Computed values

When trigonal NiRe₂Ti₃ (P-3m1) is calculated with r2SCAN (remark: the magnetic order is undecided), the largest atomic moment is 0.24 μB, the magnetisation is 0.03 T, the size of the spin polarisation at Fermi level is 45 % and the lead of parallel spins over the best other order is 0.5 meV per magnetic atom. When Eu2SnF6 (I4/mmm) is calculated with r2SCAN+rVV10 (remark: the magnetic order is undecided), the largest atomic moment is 6.72 μB, the magnetisation is 1.12 T, the size of the spin polarisation at Fermi level is 88 % and the lead of parallel spins over the best other order is 1 meV per magnetic atom. When FeO (C2/c) is calculated with PBE0, the largest atomic moment is 3.44 μB, the magnetisation is 0.00 T and the lead of parallel spins over the best other order is -56 meV per magnetic atom. As measured, FeO (Fm-3m) has an ordered moment of 4.03 μB (for Fe, for the composition Fe₀.₉₉O, at 8 K, by neutron diffraction, on a powder). When tetragonal EuLi₂GeS₄ (I-42m) is calculated with r2SCAN (remark: the magnetic order is undecided), the largest atomic moment is 6.87 μB, the magnetisation is 0.00 T and the lead of parallel spins over the best other order is 0.0 meV per magnetic atom. When NiAs-type FeN is calculated with r2SCAN, the largest atomic moment is 2.89 μB, the magnetisation is 0.00 T, the size of the spin polarisation at Fermi level is 0.0 % and the lead of parallel spins over the best other order is -18 meV per magnetic atom. When Li4MgTiAl2 (R-3m) is calculated with r2SCAN, the largest atomic moment is 1.20 μB, the magnetisation is 0.00 T, the size of the spin polarisation at Fermi level is 0.0 % and the lead of parallel spins over the best other order is -14 meV per magnetic atom. We ran r2SCAN+rVV10 on rhombohedral MnPb₄Se₅ (R-3m) and found that its largest atomic moment is 4.49 μB, its magnetisation is 0.00 T and its lead of parallel spins over the best other order is -3 meV per magnetic atom. We ran r2SCAN on orthorhombic In₅Ti₂ (Cmmm) and found that its largest atomic moment is 0.78 μB, its magnetisation is 0.00 T, its size of the spin polarisation at Fermi level is 0.0 % and its lead of parallel spins over the best other order is -16.9 meV per magnetic atom.